Computed values

We ran r2SCAN on GaOsSr2 in #160 and found that its phonon-limited basal-plane resistivity at 300 K is 21.43 uOhm cm, its phonon-limited resistivity along the c axis at 300 K is 30.82 uOhm cm, its dimensionless electron–phonon coupling λ_el-ph is 0.254 and its electron mean free path at 300 K is 10.63 nm.
When MoVTi2N4 in #187 is calculated with optB88-vdW (remark: doubtful: it includes the strain energy of another functional's geometry), the heat of formation is -1.33 eV per atom.
We ran rVV10 on ZnAgAu2Sc2Mg2 in #115 and found that its theoretical bandgap is 0.00 eV.
When AgRhW2 in #139 is calculated with PBEsol, the bulk modulus is 269 GPa.
When Mn2Ge in #194 is calculated with PBEsol+DMFT, the theoretical bandgap is 0.00 eV.
When Au3VTe4 in P-43m is calculated with PBEsol (remark: doubtful: two programs disagree under PBEsol), the heat of formation is -0.08 eV per atom.
When CoAl (cobalt monoaluminide) in #191 is calculated with PBEsol, the density of states N(E) averaged over approximately E_F ± 0.2 eV is 1.173 states/eV per atom, the spin polarization around the Fermi energy is -62.21 % and the highest spin moment of any atom is 0.593 Bohr magnetons.
We ran HISS on VNbB8 in #12 (under an applied pressure of 6 GPa) and found that its mean atomic volume is 8.1 Å³ per atom.
When Mg2Pd3As in C2/m is calculated with PBEsol, the mean atomic volume is 15.3 Å³ per atom.
We ran HSE06 on BiGaO3 in Cm (+2% biaxial strain in the (001) plane, other dimensions held) and found that its theoretical direct band gap is 4.399 eV, its strain energy per atom is 7.099 meV atom⁻¹ and its half-trace of the in-plane stress tensor (compression negative) is 4.513 GPa.
When HgRbCsGeSe4 in #23 is calculated with PET-OMAD-S (machine-learned potential), the mean atomic volume is 30.2 Å³ per atom.
We ran rev-vdW-DF2 on 1T-tantalum(IV) selenide in #164 (+1% [1-100] uniaxial strain) and found that its lowest ω_opt(Γ) (< 0 if imaginary) is 147.8 cm^-1.
When WTiGeSi3 in #99 is calculated with PBEsol, the elastic tensor component C33 is 371.1 GPa, the elastic tensor component C44 is 187.1 GPa, the Drude ħω_p (rms average over x, y and z) is 4.537 eV, the in-plane Drude plasma frequency is 4.902 eV, the c-axis unscreened plasma energy is 3.701 eV and the product of resistivity and electron mean free path, averaged over directions is 14.31 10⁻¹⁶ Ω m².
When AlCdScO4 in #160 (keeping the ScZnAlO4 lattice) is calculated with r2SCAN, the mean NN distance is 1.899 Å and the mean distance between the cadmium site and the 4 closest atoms is 2.082 Å.
We ran PBEsol+DMFT on Ni2CoFe3Ge2 in #69 and found that its largest long-lived d-shell local moment in the paramagnetic state is 1.831 Bohr magnetons and its instantaneous d-shell moment (maximum over sites) is 2.314 Bohr magnetons.
When ZnTiSc2 in #123 is calculated with MACE-MPA-0 (machine-learned potential), the elastic tensor component C44 is 63.56 GPa, the ν_VRH is 0.274, the v_L (polycrystal) is 5.449 km s⁻¹, the shear sound speed (polycrystalline) is 3.040 km s⁻¹ and the θ_D from elastic constants is 373.9 K.
When AlGa5N6 in #65 is calculated with mTASK, the CBM effective mass is 0.24 mₑ.
When Nb6CN2 in #162 is calculated with HSE06, the bulk modulus is 280 GPa.
We ran HISS on Si5C in #187 and found that its density of states N(E) averaged over approximately E_F ± 0.4 eV is 0.028 states/eV per atom.
We ran HSE06 on AlCuRh2 in #225 and found that its lowest ω_opt(Γ) (< 0 if imaginary) is 192.9 cm^-1.
We ran HSE06 on Zr3SSeTe4 in #156 (+2% biaxial strain parallel to (0001)) and found that its theoretical bandgap is 0.00 eV.
We ran HISS on Mg2C3 (dimagnesium tricarbide) in #12 (+3% biaxial strain parallel to (100)) and found that its lowest ω_opt(Γ) (< 0 if imaginary) is 207.7 cm^-1.
When Ni (nickel) in #223 is calculated with HSE06 (remark: doubtful), the mean atomic volume is 11.5 Å³ per atom. When Ni (Fm-3m) is measured, the volume is 10.94 Å³/atom (diffraction).
When AuNb7 in #123 is calculated with GFN1-xTB (tight binding), the Hill shear modulus is 39.11 GPa, the isotropic Young's modulus in the Voigt–Reuss–Hill (VRH) scheme is 105.4 GPa, the elastic tensor component C11 is 136.9 GPa, the elastic tensor component C12 is 94.79 GPa, the elastic tensor component C13 is 108.1 GPa and the elastic tensor component C33 is 151.2 GPa.
We ran r²SCAN-L on Sn4AgCo2 in #166 and found that its density of states N(E) averaged over approximately E_F ± 0.2 eV is 0.558 states/eV per atom.
We ran r²SCAN+D3(BJ) on Ti3Se2S4 in #12 (under an applied pressure of 4 GPa) and found that its density of states N(E) averaged over approximately E_F ± 0.2 eV is 0.169 states/eV per atom.
When KNaTa2O6 in Fm-3m (-1.5% biaxial strain in the (001) plane) is calculated with HSE06, the theoretical bandgap is 3.66 eV.
We ran PET-MAD-S 1.6+D3(BJ) (machine-learned potential) on TiZrF4 in #6 and found that its mean atomic volume is 12.8 Å³ per atom.
We ran rVV10 on Nb2S in #129 (remark: without LO-TO splitting) and found that its maximum zone-center phonon frequency (no LO-TO splitting) is 300 cm^-1.
We ran PET-MAD-S 1.6+D3(BJ) (machine-learned potential) on NaLiH2Se2 in P1 and found that its mean atomic volume is 20.0 Å³ per atom.
We ran LDA on TaHfCo4Si4 in #65 and found that its mean atomic volume is 12.4 Å³ per atom.
When BaB2SnO6 in #148 (-1.5% biaxial strain parallel to (0001)) is calculated with PBEsol, the strain energy per atom is 3.339 meV atom⁻¹ and the half-trace of the in-plane stress tensor (compression negative) is -2.748 GPa.